We ran revTPSS on As at the S position (site 2 of 2) in SSeSn (P3m1, #156) (substituted fraction x = 1/8) (remark: doubtful: it includes the strain energy of another functional's geometry) and found that its substitution energy is 1.8 eV.

We ran GGA-PBE on Al2CoNi (110) (Pmm2, #25) (8.7-Å-thick slab) and found that its average nearest-neighbor distance is 2.420 Å, its height difference between the highest and lowest nuclei in the film is 6.829 Å and its smallest interatomic separation is 2.375 Å.

When As at the S position in a sheet of GeS (substituted fraction x = 1/16) is calculated with GGA-PBEsol, the vacuum work function is 4.5 eV.

We ran GGA-PBEsol on LaBi3Sc2Al2O12 (P-4) and found that its mass density is 7.779 g cm⁻³, its average nearest-neighbor distance is 2.021 Å, its cell length a is 5.475 Å, its lattice parameter c is 7.847 Å, its average distance d_avg from La to the 8 nearest atoms is 2.598 Å and its average distance d_avg from Bi to the 8 nearest atoms is 2.592 Å.

We ran GGA-PBEsol on the neutral H interstitial in phoenicochroite (CrO5Pb2) (32-atom host supercell, chemical potentials taken from the elemental phases) (remark: doubtful: it relaxed to a cell whose proportions differ from the given one's by over 8%) and found that its formation enthalpy is 0.3 eV.

We ran PBEsol+D3 on a neutral Si vacancy in O3SiZn (R32, #155) (40-atom host supercell, chemical potentials taken from the elemental phases) (remark: doubtful: it includes the strain energy of another functional's geometry) and found that its formation enthalpy is 12.0 eV.

When Se at the Br position (6-fold site) in Br8Li6V (I4/mmm, #139) (substituted fraction x = 1/16) is calculated with DFT-LDA, the cell length a is 7.520 Å, the lattice parameter c is 10.69 Å, the average bond length at the dopant site (6 nearest neighbors) is 2.481 Å and the ΔV/V (per-atom volumes) is 0.858 %.

We ran HSE06@PBE on orthorhombic O3SnSr (001) (Pnma, #62) (5.8-Å-thick slab) and found that its IP is 6.6 eV. Experimentally, O3SnSr (Pnma) has an ionisation energy of 8.024 eV (film, 11 nm, in situ UPS).

We ran CHGNet 0.3.0 (machine-learned potential) on As2CaCo2 (101) (I4/mmm, #139) (7.4-Å-thick slab) and found that its surface formation energy is 0.8 J m⁻².

We ran GGA-PBE on the (010) surface of TiSi (Cmmm) (8.3 Å film) and found that its vacuum work function is 3.5 eV.

We ran SevenNet-l3i5 (machine-learned potential) on HfSnS3O (Cm) and found that its E_form is -1.2 eV/atom.

When N2SiZn (11-20) (R3m, #160) (4.6-Å-thick slab) is calculated with PBE0@PBE, the calculated minimum vertical band gap is 3.355 eV.